| formula | symmetry | system | functional | result | observed |
|---|---|---|---|---|---|
| CdAgPO4 | Cmcm | - | MACE-MPA-0+D3(BJ) (machine-learned potential) | polycrystalline shear modulus in the Voigt-Reuss-Hill approximation 30.17 GPa; polycrystalline Young's modulus (Hill) 82.63 GPa; ν (Hill average) 0.369; polycrystalline P-wave velocity 4.977 km/s; shear sound speed (polycrystalline) 2.265 km/s; θ_D from elastic constants 325.7 K | - |
| Zn5S3Te2 | R3m | - | PET-OMat-S (machine-learned potential) | polycrystalline shear modulus in the Voigt-Reuss-Hill approximation 25.55 GPa; polycrystalline Young's modulus (Hill) 66.11 GPa; second-order elastic constant C11 87.89 GPa; second-order elastic constant C12 37.30 GPa; second-order elastic constant C13 31.07 GPa; second-order elastic constant C33 107.2 GPa | - |
| Al2GaAs3 | P3m1 | - | GFN1-xTB (tight binding) | polycrystalline shear modulus in the Voigt-Reuss-Hill approximation 28.48 GPa; polycrystalline Young's modulus (Hill) 74.32 GPa | - |
| cubic perovskite TaSrO3 | Pm-3m | - | DFT-PBE | polycrystalline shear modulus in the Voigt-Reuss-Hill approximation 85.56 GPa; polycrystalline Young's modulus (Hill) 222.2 GPa; second-order elastic constant C11 370.0 GPa; second-order elastic constant C12 90.13 GPa; second-order elastic constant C44 60.87 GPa; ν (Hill average) 0.298 | - |
| SnSiO4 | I-4 | fixed GeSiO4 cell | DFT-PBEsol | polycrystalline shear modulus in the Voigt-Reuss-Hill approximation 7.01 GPa; polycrystalline Young's modulus (Hill) 19.36 GPa; second-order elastic constant C11 46.90 GPa; second-order elastic constant C12 6.85 GPa; second-order elastic constant C13 26.17 GPa | - |
| indium mononitride (InN) | - | - | GFN1-xTB (tight binding) | polycrystalline shear modulus in the Voigt-Reuss-Hill approximation 28.56 GPa; polycrystalline Young's modulus (Hill) 76.24 GPa; second-order elastic constant C11 118.8 GPa; second-order elastic constant C12 56.96 GPa; second-order elastic constant C13 52.35 GPa; second-order elastic constant C33 131.1 GPa | C12 104 GPa (298 K); InN (P63mc): C11 225 GPa (film, grazing-incidence inelastic x-ray scattering), C13 108 GPa (film, grazing-incidence inelastic x-ray scattering), C33 265 GPa (film, grazing-incidence inelastic x-ray scattering) |
| VTiC2 | Imma | - | GFN1-xTB (tight binding) | polycrystalline shear modulus in the Voigt-Reuss-Hill approximation 125.4 GPa; polycrystalline Young's modulus (Hill) 321.6 GPa; maximum zone-centre phonon frequency ω_max of the modelled cell 636.9 cm^-1; energy difference ΔE with respect to the R-3m ordered configuration -14.22 meV/atom; ν (Hill average) 0.283; polycrystalline P-wave velocity 8.574 km/s | - |
| sphalerite-type cadmium(II) selenide | - | - | Stillinger-Weber (force field) | polycrystalline shear modulus in the Voigt-Reuss-Hill approximation 31.25 GPa; polycrystalline Young's modulus (Hill) 78.48 GPa; second-order elastic constant C11 87.51 GPa; second-order elastic constant C12 36.53 GPa; second-order elastic constant C44 35.82 GPa | CdSe (F-43m): Young's modulus 53 GPa (film, on GaSb (211)B substrate, nanoindentation); CdSe (P63mc): shear modulus 15.3 GPa |